Calculations on ordered CdSiP0.5Sb0.5As (C2, no. 5) with r2SCAN0 yield an atomic volume of 24 Å3/atom.
Calculations on cadmium diarsenide (I4122, no. 98) (-1.6% strain applied along the [001] axis) with DFT-r2SCAN yield an atomic volume of 25 Å3/atom.
Calculations on GaFeMn2 (P4/mmm, no. 123) with MACE-MPA-0 (machine-learned potential) yield an atomic volume of 13 Å3/atom.
With PET-OMat-S+D3(BJ) (machine-learned potential), we obtain for Ca2SnO4 (Pbam) an atomic volume of 13 Å3/atom. As measured, it has a volume of 13.02 Å³/atom (diffraction).
Calculations on ordered Sr0.5Ca0.5Mg2AlSn (Amm2, no. 38) with HSE12 yield an atomic volume of 26 Å3/atom.
Calculations on MgV2S4 (C2/m) with DFT-r2SCAN (remark: doubtful: a missing or small moment may come from starting with too little spin, or none) yield an atomic volume of 17 Å3/atom.
With PET-OMat-S (machine-learned potential), we obtain for ordered HgSi0.25Ge0.75Te (P3m1, no. 156) (-0.75% (0001) biaxial strain) an atomic volume of 29 Å3/atom.
Calculations on ZnCu2SiSTe3 (Cm, no. 8) with DFT-HSE06 yield an atomic volume of 25 Å3/atom.
With DFT-PBEsol, we obtain for Zn4Cd2MgO7 (Cm, no. 8) (+1% (001) biaxial strain) an atomic volume of 11 Å3/atom.
With WC, we obtain for tungstic oxide (P21/c, no. 14) an atomic volume of 13 Å3/atom. In the lab, WO3 (P4/nmm) shows a volume of 13.83 Å³/atom (diffraction).
With MN15, we obtain for MgSc2HfO6 (R3) an atomic volume of 12 Å3/atom.
With SOGGA11, we obtain for Ga2InB2P5 (Cm) an atomic volume of 17 Å3/atom.
With DFT-r2SCAN, we obtain for ordered RbSbS0.5Te1.5 (P1, no. 1) an atomic volume of 41 Å3/atom.
With DFT-PBEsol, we obtain for Sn5Ge4Si3 (Cm, no. 8) an atomic volume of 27 Å3/atom.
Calculations on RuVSi (P63/mmc, no. 194) with DFT-r2SCAN yield an atomic volume of 13 Å3/atom.
Calculations on perovskite KZnF3 (Pm-3m) (at 20 GPa) with DFT (LDA) yield an atomic volume of 11 Å3/atom. As measured, KZnF3 (Pm-3m) at ambient pressure has a volume of 13.29 Å³/atom (diffraction).
With r2SCAN+D3(BJ)-ATM, we obtain for HfTiSi2O8 (C222) (-2.25% uniaxial strain along [010]) an atomic volume of 10 Å3/atom.
Calculations on Al3InN3As (R3m, no. 160) (-0.75% (0001) biaxial strain) with DFT (LDA) yield an atomic volume of 14 Å3/atom.
With DFT (LDA), we obtain for YCoGa5 (P4/mmm) an atomic volume of 16 Å3/atom.
Calculations on PdSrAs (P63/mmc, no. 194) with HSE03+SOC yield an atomic volume of 24 Å3/atom.
Calculations on PbSnIn8 (C2/m, no. 12) with DFT (LDA) yield an atomic volume of 25 Å3/atom.
With OFR2, we obtain for Cu4PdZr (F-43m, no. 216) an atomic volume of 13 Å3/atom.
Calculations on Zn3YMg2 (P4/mmm, no. 123) with PET-MAD-S 1.6 (machine-learned potential) yield an atomic volume of 19 Å3/atom.
Calculations on CuCeSeTe (R-3m, no. 166) with DFT-PBEsol yield an atomic volume of 25 Å3/atom.
Calculations on Mg4RbSb3 (P4/mmm, no. 123) (2 GPa) with PET-MAD-S 1.6+D3(BJ) (machine-learned potential) yield an atomic volume of 28 Å3/atom.
With BLYP, we obtain for NaTe (R3m, no. 160) an atomic volume of 35 Å3/atom.
Calculations on AlTaC2 (P4/mmm, no. 123) with AM05 yield an atomic volume of 10 Å3/atom.
With DFT-HSE06, we obtain for CaGa4 (I4/mmm) an atomic volume of 20 Å3/atom.
Calculations on GeSi2 (Imma, no. 74) (6 GPa) with DFT-PBEsol yield an atomic volume of 20 Å3/atom.
With DFT-HSE06, we obtain for VTa5 (P2/m, no. 10) an atomic volume of 17 Å3/atom.
Calculations on InTi2P (P63/mmc, no. 194) with MACE-MPA-0 (machine-learned potential) yield an atomic volume of 18 Å3/atom.
With DFT-r2SCAN, we obtain for AlAgSiSe4 (I-4, no. 82) an atomic volume of 25 Å3/atom.